DFT results

With r2SCAN meta-GGA, we obtain for TiWCuAl in F-43m an intrinsic resistivity at 300 K of 73 μΩ·cm. With r2SCAN meta-GGA, we obtain for fluorite-type PtAl2 an intrinsic resistivity at 300 K of 7 μΩ·cm. When unstrained OsB2 (orthorhombic, Pmmn) is measured, the resistivity is 36 μΩ cm (ceramic, 300 K, four-probe ac resistivity). With DFT (PBEsol), we obtain for orthorhombic OsB2 in Pmmn (biaxially strained by +2.4% in the (010) plane, cell otherwise fixed) an intrinsic resistivity at 300 K of 28 μΩ·cm. With r2SCAN meta-GGA, we obtain for WMoGeSi3 in P4mm an intrinsic resistivity at 300 K of 14 μΩ·cm.